DFT results

Experimentally, Sb2Se3 (orthorhombic, Pbnm setting, Pnma) has an ionisation energy of 5.13 eV ((100) face, XPS valence band edge and secondary electron cut-off). When a 2D form of orthorhombic antimony selenide (Sb₂Se₃) (space group No. 62) (N = 2 layers) is calculated with HSE06@PBE, the valence band maximum below the vacuum level is 5.24 eV.

We ran DFT-r2SCAN on neutral interstitial copper (Cuᵢ) in orthorhombic CuAlSnO₄ (space group No. 74) (28-atom simulation cell, with respect to the elemental phases) (remark: doubtful: it includes the strain energy of another functional's geometry) and found that its formation energy is 1.95 eV.

When SnGeTe2 (space group Pmn21) is calculated with DFT-r2SCAN, the DOS within ~0.4 eV of E_F is 0.049 states/eV per atom.

When a gallium dopant on a lead site (Ga_Pb) (8-fold site) in Ni₃Pb₂Se₂ shandite (12.5% Ga-doped) is calculated with DFT-PBEsol, the a-axis length is 5.488 Å, the c lattice constant is 14.38 Å, the mean distance between the dopant and its 8 nearest neighbours is 2.721 Å and the relative change in mean atomic volume is -1.969 %.

We ran DFT-PBE on the (100) tetragonal SnSi₂ surface (space group No. 119) (6.2 Å thick hydrogen-passivated film) and found that its conduction band minimum below the vacuum level is 3.66 eV.

When the (100) orthorhombic IrPtGeSi surface (space group No. 31) (3.6 Å thick film) is calculated with DFT-PBEsol, the surface energy per unit area is 1.38 J/m^2.

When the (11-20) trigonal InGa₂SbAs₂ surface (space group No. 156) (6.4 Å thick film) is calculated with DFT-PBE, the surface energy per unit area is 0.48 J/m^2.

When a 2D form of rhombohedral scandium(III) telluride (Sc₂Te₃) (space group No. 166) (1-layer slab) is calculated with vdW-DF-cx, the valence band maximum below the vacuum level is 5.23 eV.

We ran DFT-r2SCAN on tetragonal LaSH (space group No. 129) and found that its ΔH_f is -1.81 eV atom⁻¹.

We ran DFT-PBEsol on tetragonal RbMnTe₂ (space group No. 119) and found that its total magnetic moment per atom is 1.00 μB per atom.

When the (110) L10 iron palladium surface (space group No. 123) (7.7 Å thick film) is calculated with AM05, the total magnetic moment per atom is 1.72 μB per atom.

We ran PBE+D3(BJ) on a neutral arsenic-on-gallium antisite (As_Ga) (next to 1 As and 3 Sb) in triclinic Ga₃Al₃AsSb₅ (space group No. 1) (24-atom simulation cell, with respect to the elemental phases) (remark: doubtful: it includes the strain energy of another functional's geometry) and found that its formation energy is 1.47 eV.

We ran DFT-r2SCAN on the (100) surface of orthorhombic hafnium silicate (HfSiO₄) (space group No. 31) (8.9 Å thick film) and found that its valence band maximum below the vacuum level is 5.99 eV.

As measured, bulk BiSbSe2Te (alloy, R-3m) has a band gap of 0.26 eV (5 K, onset of infrared transmittance). We ran DFT-HSE06 on a 2D form of rhombohedral BiSbSe₂Te (space group No. 160) (1-layer slab) and found that its calculated band gap is 1.30 eV.

When Sn substituting for Al in ScGa2AlN4 (space group P-42m) (1 in 4) is calculated with SevenNet-l3i5 (machine-learned potential), the substitution energy E_sub is 3.30 eV.

We ran PBE+D3(BJ) on a 2D form of rhombohedral InGaSeTe (space group No. 160) (N = 3 layers) and found that its average nearest-neighbor distance ⟨d_NN⟩ is 2.647 Å, its thickness excluding van der Waals radii is 21.72 Å and its average interlayer spacing is 8.264 Å.